Simulation summary

| Crystal | Space group | Case | Functional | Remark | Result | experiment |
|---|---|---|---|---|---|---|
| Al2ScLaO6 | I-42m | - | MACE-MPA-0 (machine-learned potential) | - | mean atomic volume 10.4 Å3/atom | - |
| PbSi5Ge6 | Cm | - | MACE-MPA-0 (machine-learned potential) | - | softest optical mode frequency at q = 0 (negative if unstable) 49.59 cm⁻¹ | - |
| HgTiNSb | P3m1 | at 4 GPa | CHGNet 0.3.0 (machine-learned potential) | - | mean atomic volume 22.3 Å3/atom | - |
| La2YLuO6 | Pm | -2% uniaxial strain along [001] | PBE0@PBE | - | theoretical minimum vertical band gap 6.794 eV | - |
| Sn2Na | I4/mmm | - | PBE+D3(BJ) | - | average DOS within approximately ±0.2 eV of the Fermi level 0.459 states/eV per atom; mean magnitude of the group velocity on the Fermi surface 8.286 10⁵ m/s | - |
| AlInCdO4 | R3m | - | MACE-MPA-0+D3(BJ) (machine-learned potential) | without LO-TO splitting | highest optical phonon frequency at Γ 653 cm⁻¹ | - |
| rock-salt tantalum(IV) carbide | Fm-3m | - | DFT-PBE | - | average DOS within approximately ±0.2 eV of the Fermi level 0.320 states/eV per atom; mean magnitude of the group velocity on the Fermi surface 9.473 10⁵ m/s; energy difference ΔE with respect to the P-62m phase -492.9 meV per atom; polycrystalline shear modulus in the Voigt-Reuss-Hill approximation 220.5 GPa; isotropic Young's modulus in the Voigt–Reuss–Hill (VRH) scheme 540.8 GPa | shear modulus 216 GPa (room-temperature experiment of Brown et al. 1966), Young's modulus 560 GPa |
| Zr4C3N | Pm-3m | - | DFT-PBE | - | theoretical density 6.712 g/cm³; average nearest-neighbor distance 2.341 Å; lattice constant a 4.682 Å; ⟨d⟩ from the Zr site to its 6 NNs 2.341 Å | - |
| WZrN2 | P4/mmm | - | DFT (LDA) | - | average DOS within approximately ±0.2 eV of the Fermi level 0.507 states/eV per atom; mean magnitude of the group velocity on the Fermi surface 6.235 10⁵ m/s | - |
| Al4ZnMgO8 | F-43m | - | DFT-PBE | doubtful | hole effective mass (harmonic mean over directions) 1.081 m₀ | - |
| PtIrTi2Si4 | Pm | under uniaxial strain of -0.5% in the [010] direction | PET-MAD-S 1.6 (machine-learned potential) | - | mean atomic volume 14.5 Å3/atom | - |
| orthorhombic mercury oxide | - | - | PBE+D3 | doubtful | CBM effective mass 1.26 m₀ | - |
| K2NiF4-type MnSr2O4 | - | - | MACE-MPA-0 (machine-learned potential) | - | mean atomic volume 13.6 Å3/atom | volume 12.80 Å³/atom (diffraction) |
| VTaCu6Se8 | P-4m2 | - | DFT-PBEsol | - | lattice constant a 7.861 Å; cell length c 5.560 Å; theoretical density 6.016 g/cm³; average nearest-neighbor distance 2.388 Å; smallest first-neighbour distance of copper 2.377 Å; distance from copper to the furthest atom in its first coordination sphere 2.431 Å | - |
| Mo2W2S7Se | Pm | (001) biaxial strain, ε∥ = -2.4%, ε⊥ = 0 | r²SCAN+D3(BJ) | - | average nearest-neighbor distance 2.395 Å; smallest first-neighbour distance of sulfur 2.380 Å; distance from sulfur to the furthest atom in its first coordination sphere 2.394 Å | - |
| rhombohedral potassium metaniobate | - | - | DFT-PBEsol | - | theoretical bandgap 2.12 eV | - |
| CuCdS2 | R3m | - | DFT-PBEsol | - | theoretical density 4.856 g/cm³; average nearest-neighbor distance 2.338 Å; lattice constant a 3.831 Å; cell length c 38.76 Å; ⟨d⟩ from the Cu site to its 4 NNs 2.282 Å | - |
| HfSr2GeO6 | Fm-3m | - | DFT-PBEsol | - | static relative permittivity 28.3 | - |
| HfGeSi2O8 | P3m1 | - | DFT-PBEsol | - | hole effective mass (harmonic mean over directions) 1.742 m₀ | - |
| PbBaGe2O6 | P4/mmm | - | SCAN | doubtful | average DOS within approximately ±0.2 eV of the Fermi level 0.011 states/eV per atom | - |
| HfSi5N8 | I-4 | - | PBE0@PBE | - | theoretical minimum vertical band gap 5.433 eV | - |
| CaPbHfTiO6 | I-4 | +1% biaxial strain in the (110) plane | DFT-PBE | - | cell length c 8.225 Å; theoretical density 7.266 g/cm³; average nearest-neighbor distance 2.099 Å; smallest first-neighbour distance of oxygen 1.962 Å; distance from oxygen to the furthest atom in its first coordination sphere 2.147 Å; strain component in the direction normal to (110) -0.732 % | - |
| NaRbS | P4/nmm | - | PBEsol+D3(BJ) | - | formation energy from the elements -1.23 eV per atom | - |
| PbIn3Ag3Sb | Pm | - | PET-MAD-S 1.6 (machine-learned potential) | without LO-TO splitting | highest optical phonon frequency at Γ 168 cm⁻¹ | - |